Computed values

Calculations on MnFeGe [P63/mmc] (at 3 GPa) with r2SCAN (remark: doubtful) yield a V/N of 13.0 Å^3/atom. With PBEsol, we obtain for WAu3Ni [C2/c] a V/N of 15.4 Å^3/atom. With PBEsol, we obtain for ordered V2CSn0.5Ge0.5 [P-6m2] a V/N of 12.3 Å^3/atom. Calculations on Pb6CdSnSe8 [P2/m] (-1.5% uniaxial strain along [100]) with HSE06 yield a V/N of 28.1 Å^3/atom. Calculations on Cd6BeS3Te4 [R3m] with PBEsol yield a V/N of 28.2 Å^3/atom. With r2SCAN, we obtain for In4Al2P3As3 [P3m1] a V/N of 25.2 Å^3/atom. Calculations on magnesium boronitride [P4/mmm] (+0.5% uniaxial strain along [001]) with r2SCAN yield a V/N of 10.6 Å^3/atom. In the lab, unstrained Mg3BN3 (P63/mmc) shows a volume of 12.46 Å³/atom (diffraction). With r2SCAN, we obtain for ordered PbZnS0.5Se1.5 [R3m] a V/N of 28.5 Å^3/atom. Calculations on TaCo4Al5 [P4/mmm] (+0.5% biaxial strain in the (001) plane) with r²SCAN+rVV10 yield a V/N of 12.3 Å^3/atom. With rev-vdW-DF2, we obtain for Au3AsSeS2 [Cm] a V/N of 22.7 Å^3/atom. Calculations on NdCuIn3 [I4mm] with PET-OMat-S (machine-learned potential) yield a V/N of 23.9 Å^3/atom. Calculations on CuAlF4 [P-43m] (at 6 GPa) with SevenNet-l3i5 (machine-learned potential) yield a V/N of 13.1 Å^3/atom.